Computed values

ZrIr4In (F-43m) | PET-OMat-S (machine-learned potential) | bulk modulus: 221 GPa
RbI (P63/mmc), 1 GPa, relaxed from P63/mmc | PBE | bulk modulus: 14 GPa; vs lab value: RbI (rock-salt, Fm-3m) at ambient pressure: bulk modulus 11.1 GPa
ordered Ta0.5Nb0.5Se4 (P422) | PBEsol | bulk modulus: 55 GPa
ScAlO3 (R3c) | MACE-MPA-0+D3(BJ) (machine-learned potential) | bulk modulus: 183 GPa; vs lab value: ScAlO3 (GdFeO3-type perovskite, Pnma): bulk modulus 218 GPa (isothermal, from high-pressure compression)
CrVCN (P4/mmm) | MACE-MPA-0 (machine-learned potential) | bulk modulus: 282 GPa
B2 AlRh (Pm-3m) | PBEsol | bulk modulus: 209 GPa
Sc2NF2Br (P-6m2) | PET-MAD-S 1.6 (machine-learned potential) | bulk modulus: 106 GPa
Mg2SnSe3 (Immm) | PBEsol | bulk modulus: 60 GPa
Na2HOI (Pnma) | SevenNet-l3i5 (machine-learned potential) | bulk modulus: 11 GPa
CaIn2Si2O8 (P-3c1) | MACE-MPA-0 (machine-learned potential) | bulk modulus: 83 GPa
Nb6InPb (Pm-3) | MACE-MPA-0 (machine-learned potential) | bulk modulus: 124 GPa
KBiSn2O6 (Fm-3m) | MACE-MPA-0 (machine-learned potential) | bulk modulus: 163 GPa
TaZr2TiSi8 (Amm2) | PET-OMAD-S (machine-learned potential) | bulk modulus: 138 GPa
cubic PbTiO3 (Pm-3m), starting symmetry: Pmmm | LDA | bulk modulus: 207 GPa; vs lab value: PbTiO3 (P4mm): bulk modulus 81.56 GPa
hcp Zr | MEAM (force field) | bulk modulus: 97 GPa; vs lab value: bulk modulus 91.1 GPa
CaTeO4 (Cmcm) | MACE-MPA-0 (machine-learned potential) | bulk modulus: 29 GPa
NbP (P-6m2), lattice fixed to that of WP | PBEsol | bulk modulus: 281 GPa; vs lab value: unstrained NbP (I41md): bulk modulus 207 GPa (synchrotron XRD in a diamond anvil cell)
Cu3Sn2Sb2 (Cm) | PET-OMat-S (machine-learned potential) | bulk modulus: 68 GPa
MgAg2Sc (Fm-3m) | PBE | bulk modulus: 73 GPa
HgZnS2 (P63mc) | r2SCAN | bulk modulus: 66 GPa
In4PAs2Sb (Amm2) | PET-OMat-S+D3(BJ) (machine-learned potential) | bulk modulus: 51 GPa
MnFe2Ni3 (P4/mmm) | MEAM (force field) | bulk modulus: 173 GPa
YScAlN3 (P3m1) | PET-OMAD-S+D3(BJ) (machine-learned potential) | bulk modulus: 202 GPa
rhombohedral CsGeBr3 (R3m) | PBEsol | bulk modulus: 15 GPa
B1 InN | PBE | bulk modulus: 149 GPa; vs lab value: bulk modulus 163 GPa (rock-salt, high-pressure phase, zero-pressure value, energy-dispersive XRD)
KNaSe (P4/nmm) | PBEsol | bulk modulus: 21 GPa
Fe2CoPt (Cmcm) | PET-OMat-S (machine-learned potential) | bulk modulus: 165 GPa
SnZr2SiO8 (Cmm2) | SevenNet-0+D3(BJ) (machine-learned potential) | bulk modulus: 213 GPa
WTi3Si4 (Pmm2) | PET-MAD-S 1.6 (machine-learned potential) | bulk modulus: 144 GPa
KBiO2 (R-3m) | MACE-MPA-0 (machine-learned potential) | bulk modulus: 67 GPa
ordered AlP0.75As0.25 (Amm2) | PET-OMAD-S (machine-learned potential) | bulk modulus: 79 GPa
W2SiC (P4/mmm), lattice fixed to that of Ta2SiC | r2SCAN | bulk modulus: 189 GPa